Simulation summary

[DFT-r2SCAN] CdBiS2Br in C2/m: average high-frequency dielectric constant = 7.383, zero-frequency electronic refractive index (directional average) = 2.717
[AM05] Zr4SnC2As in P-6m2: E_form = -0.97 eV atom⁻¹
[PET-OMat-S (machine-learned potential)] TaVPt6 in Cmmm, (001)-plane biaxial strain: +0.8% (remark: without LO-TO splitting): highest-frequency Γ mode without LO–TO splitting = 177 cm⁻¹
[rev-vdW-DF2] In2TeS4 in C2/m: wavenumber of the lowest-lying optical phonon at the Brillouin zone centre (negative if imaginary) = 42.09 cm⁻¹
[DFT-HSE06] Ga2BP3 in Imm2: m_e* = 0.33 m_e
[PET-MAD-S 1.6 (machine-learned potential)] BaPb3S4 in Cmmm (remark: without LO-TO splitting): highest-frequency Γ mode without LO–TO splitting = 249 cm⁻¹
[DFT-HSE06] Na2ZnSiS2Se2 in Fmm2, (010)-plane biaxial strain: +1.2%: calculated electronic band gap = 2.12 eV
[DFT-PBEsol] ScAlTa2O8 in P2/m (remark: without LO-TO splitting): highest-frequency Γ mode without LO–TO splitting = 828 cm⁻¹
[MACE-MPA-0 (machine-learned potential)] Sc4AgZn in P4/mmm: C44 = 47.87 GPa, Poisson's ratio (Hill) = 0.272, aggregate compressional wave velocity V_P = 4.479 km/s, aggregate shear-wave velocity V_S = 2.506 km/s, θ_D from elastic constants = 298.1 K
[PET-OMat-S (machine-learned potential)] ditantalum pentoxide (Ta2O5) in Cmmm: average lattice thermal conductivity at 300 K = 9.995 W m-1 K-1, mean phonon thermal conductivity κ_ph at 300 K, excluding phonon-isotope scattering = 9.999 W m-1 K-1; vs expt.: Ta2O5 (phase not stated): thermal conductivity = 0.2 W/(m K) (thin film coating, photothermal displacement)
[DFT-PBEsol] WGa3 in Pmm2: E_form = 0.09 eV atom⁻¹
[DFT-PBEsol] Mg3SSeTe in Imm2 (remark: doubtful): direction-averaged hole mass m_h (harmonic mean) = 0.706 m_e
[MACE-MPA-0+D3(BJ) (machine-learned potential)] MgIn2SnAs4 in I-42m, at a pressure of 1 GPa (remark: without LO-TO splitting): highest-frequency Γ mode without LO–TO splitting = 315 cm⁻¹
[rev-vdW-DF2] SnHfO3 in R3m: m_e* = 0.41 m_e
[PET-OMat-S (machine-learned potential)] MnScAlS2Se2 in P1: θ_D from elastic constants = 201.0 K
[DFT-HSE06] NiAs-type aluminium arsenide, (0001)-plane biaxial strain: -1.2%: calculated electronic band gap = 0.00 eV; vs expt.: unstrained AlAs (F-43m): band gap = 2.16 eV (approximate)
[PET-OMat-S (machine-learned potential)] AgCr4NiS8 in F-43m: wavenumber of the lowest-lying optical phonon at the Brillouin zone centre (negative if imaginary) = 94.07 cm⁻¹
[LDA+U] HfVSi2O7 in C2, at 4.5 GPa: calculated electronic band gap = 1.85 eV
[DFT-r2SCAN] orthorhombic CaZrO3 in Pnma: static dielectric constant κ = 37.4; vs expt.: static permittivity = 30 (orthorhombic perovskite)
[DFT-PBEsol] TlInS in Cmcm: wavenumber of the lowest-lying optical phonon at the Brillouin zone centre (negative if imaginary) = 30.88 cm⁻¹
[AM05] Ga2Te5 in I4/m, -1.2% uniaxial strain along [001]: strain energy per atom = 0.820 meV/atom, applied uniaxial stress (σ > 0 for tension) = -0.675 GPa
[PET-OMAD-S (machine-learned potential)] PbGe3 in I-42d: volume per atom = 26.9 Å3/atom
[r²SCAN+SOC] Cs2AgTlCl5F in I4mm: volume per atom = 28.0 Å3/atom
[LDA (VWN)] Cs4AuBr3 in Cmmm: calculated direct gap E_g,dir = 3.387 eV
[r²SCAN+rVV10] CoGaSn in F-43m: volume per atom = 16.7 Å3/atom
[DFT-r2SCAN] ordered Mg0.5Zn0.5S0.75Te0.25 in Amm2, at a pressure of 1 GPa: wavenumber of the lowest-lying optical phonon at the Brillouin zone centre (negative if imaginary) = 51.70 cm⁻¹
[DFT-PBEsol] Ca2CuAuZn4Sn2 in Amm2: E_form = -0.34 eV atom⁻¹
[GFN1-xTB (tight binding)] ZrSe in P4/nmm (remark: doubtful: it relaxed to a cell whose proportions differ from the given one's by over 8%): density of electronic states g(E) within roughly 0.2 eV on either side of the Fermi level = 5.054 states/eV per atom, Fermi-surface average of v_F = 0.638 10⁵ m/s
[r²SCAN+D3(BJ)-ATM] PTaO4 in Amm2: average high-frequency dielectric constant = 3.776, zero-frequency electronic refractive index (directional average) = 1.943
[DFT-r2SCAN] VCrIr3Mn3 in P-6m2, [11-20] axis strained by +2%, remaining dimensions unchanged (remark: doubtful): total magnetic moment per atom = 0.82 μB per atom
[DFT (LDA)] Sn3TeSeI2 in Cm: m_e* = 0.23 m_e
[MACE-MPA-0 (machine-learned potential)] RuIn3 in P42/mnm, +1.6% uniaxial strain parallel to [110]: strain energy per atom = 2.174 meV/atom, applied uniaxial stress (σ > 0 for tension) = 1.908 GPa